Computed values

Al2NiMg [Cmcm] | r2SCAN, quasi-harmonic to first order | α_V/3 at 300 K (r2SCAN): 13.3 ppm/K | linear thermal expansivity α averaged from 300 K to 1000 K using the r2SCAN meta-GGA: 14.4 ppm/K | thermodynamic Gruneisen parameter γ_th at T = 300 K from the r2SCAN meta-GGA: 1.51 | α_V B_T (300 K, r²SCAN): 3.64 MPa/K
ZnCd2Cu4 [R-3] | r2SCAN, quasi-harmonic to first order | α_V/3 at 300 K (r2SCAN): 19.8 ppm/K | thermodynamic Gruneisen parameter γ_th at T = 300 K from the r2SCAN meta-GGA: 2.35 | α_V B_T (300 K, r²SCAN): 6.55 MPa/K
Ni2MnGe3 [Pnma] | r2SCAN, quasi-harmonic to first order | α_V/3 at 300 K (r2SCAN): 13.2 ppm/K | linear thermal expansivity α averaged from 300 K to 1000 K using the r2SCAN meta-GGA: 13.9 ppm/K | thermodynamic Gruneisen parameter γ_th at T = 300 K from the r2SCAN meta-GGA: 1.59 | α_V B_T (300 K, r²SCAN): 4.42 MPa/K
CaGeO3 (calcium metagermanate) [I41/a] | r2SCAN, quasi-harmonic to first order | α_V/3 at 300 K (r2SCAN): 8.0 ppm/K | linear thermal expansivity α averaged from 300 K to 1000 K using the r2SCAN meta-GGA: 9.5 ppm/K | thermodynamic Gruneisen parameter γ_th at T = 300 K from the r2SCAN meta-GGA: 1.18 | α_V B_T (300 K, r²SCAN): 3.00 MPa/K [experiment: CaGeO3 (Pnma): linear thermal expansion coefficient = 10.3 10⁻⁶/K (polycrystal, 300 to 525 K, energy-dispersive XRD)]
C40 niobium disilicide [P6222] | r2SCAN, quasi-harmonic to first order | α_V/3 at 300 K (r2SCAN): 7.2 ppm/K | linear thermal expansivity α averaged from 300 K to 1000 K using the r2SCAN meta-GGA: 8.0 ppm/K | thermodynamic Gruneisen parameter γ_th at T = 300 K from the r2SCAN meta-GGA: 1.56 | α_V B_T (300 K, r²SCAN): 3.87 MPa/K [experiment: linear thermal expansion coefficient = 11.7 10⁻⁶/K (hexagonal)]
LaTaO4 [C2/c] | r2SCAN, quasi-harmonic to first order | α_V/3 at 300 K (r2SCAN): 10.5 ppm/K | thermodynamic Gruneisen parameter γ_th at T = 300 K from the r2SCAN meta-GGA: 1.73 | α_V B_T (300 K, r²SCAN): 4.03 MPa/K | axial thermal expansivity along a at T = 300 K from r²SCAN: -2.4 ppm/K | α_b (300 K, r2SCAN): 15.6 ppm/K | thermal expansion coefficient along the c axis at 300 K calculated with r2SCAN: 15.2 ppm/K [experiment: LaTaO4 (layered perovskite): linear thermal expansion coefficient = 5.33 10⁻⁶/K (dilatometry)]
VCaO2 [R-3m] | r2SCAN, quasi-harmonic to first order | α_V/3 at 300 K (r2SCAN): 9.1 ppm/K | linear thermal expansivity α averaged from 300 K to 1000 K using the r2SCAN meta-GGA: 10.7 ppm/K | thermodynamic Gruneisen parameter γ_th at T = 300 K from the r2SCAN meta-GGA: 1.37 | α_V B_T (300 K, r²SCAN): 3.97 MPa/K
PON (phosphorus oxynitride) [I-43m] | r2SCAN, quasi-harmonic to first order | α_V/3 at 300 K (r2SCAN): 2.6 ppm/K | linear thermal expansivity α averaged from 300 K to 1000 K using the r2SCAN meta-GGA: 4.9 ppm/K | thermodynamic Gruneisen parameter γ_th at T = 300 K from the r2SCAN meta-GGA: 0.09 | α_V B_T (300 K, r²SCAN): 0.11 MPa/K
CoScB2O6 [R-3] | r2SCAN, quasi-harmonic to first order | α_V/3 at 300 K (r2SCAN): 4.8 ppm/K | linear thermal expansivity α averaged from 300 K to 1000 K using the r2SCAN meta-GGA: 6.4 ppm/K | thermodynamic Gruneisen parameter γ_th at T = 300 K from the r2SCAN meta-GGA: 0.99 | α_V B_T (300 K, r²SCAN): 2.74 MPa/K
Ru7Pd5As36 [P-3] | r2SCAN, quasi-harmonic to first order | α_V/3 at 300 K (r2SCAN): 7.7 ppm/K | linear thermal expansivity α averaged from 300 K to 1000 K using the r2SCAN meta-GGA: 8.2 ppm/K | thermodynamic Gruneisen parameter γ_th at T = 300 K from the r2SCAN meta-GGA: 1.38 | α_V B_T (300 K, r²SCAN): 2.73 MPa/K
SnZn6Nd2Ge2 [Amm2] | r2SCAN, quasi-harmonic to first order | α_V/3 at 300 K (r2SCAN): 18.7 ppm/K | thermodynamic Gruneisen parameter γ_th at T = 300 K from the r2SCAN meta-GGA: 2.15 | α_V B_T (300 K, r²SCAN): 4.41 MPa/K
LiNaN2 [Pnma] | r2SCAN, quasi-harmonic to first order | α_V/3 at 300 K (r2SCAN): 29.8 ppm/K | thermodynamic Gruneisen parameter γ_th at T = 300 K from the r2SCAN meta-GGA: 1.44 | α_V B_T (300 K, r²SCAN): 4.19 MPa/K
EuBaF4 [I41/amd] | r2SCAN, quasi-harmonic to first order | α_V/3 at 300 K (r2SCAN): 17.9 ppm/K | linear thermal expansivity α averaged from 300 K to 1000 K using the r2SCAN meta-GGA: 18.9 ppm/K | thermodynamic Gruneisen parameter γ_th at T = 300 K from the r2SCAN meta-GGA: 1.67 | α_V B_T (300 K, r²SCAN): 3.54 MPa/K
BeB2O4 [P-1] | r2SCAN, quasi-harmonic to first order | α_V/3 at 300 K (r2SCAN): 3.0 ppm/K | linear thermal expansivity α averaged from 300 K to 1000 K using the r2SCAN meta-GGA: 5.7 ppm/K | thermodynamic Gruneisen parameter γ_th at T = 300 K from the r2SCAN meta-GGA: 0.85 | α_V B_T (300 K, r²SCAN): 2.25 MPa/K
2H delafossite cuprous aluminate | r2SCAN, quasi-harmonic to first order | α_V/3 at 300 K (r2SCAN): 6.3 ppm/K | linear thermal expansivity α averaged from 300 K to 1000 K using the r2SCAN meta-GGA: 8.2 ppm/K | thermodynamic Gruneisen parameter γ_th at T = 300 K from the r2SCAN meta-GGA: 1.14 | α_V B_T (300 K, r²SCAN): 3.34 MPa/K | axial thermal expansivity along a at T = 300 K from r²SCAN: 8.5 ppm/K | α_b (300 K, r2SCAN): 8.5 ppm/K [experiment: CuAlO2 (delafossite, R-3m): linear thermal expansion coefficient = 11 10⁻⁶/K (along a), linear thermal expansion coefficient = 11.2 10⁻⁶/K (along a, 298 to 1273 K)]
GaVO4 (gallium vanadate) [P2/c] | r2SCAN, quasi-harmonic to first order | α_V/3 at 300 K (r2SCAN): 17.3 ppm/K | linear thermal expansivity α averaged from 300 K to 1000 K using the r2SCAN meta-GGA: 18.8 ppm/K | thermodynamic Gruneisen parameter γ_th at T = 300 K from the r2SCAN meta-GGA: 0.34 | α_V B_T (300 K, r²SCAN): 0.67 MPa/K